First-principles data

[rVV10] trigonal Se [No. 152], -0.75% biaxial strain in the (10-10) plane: atomic volume = 27 Å3/atom [measured: unstrained Se (P3121): volume = 26.10 Å³/atom (diffraction)]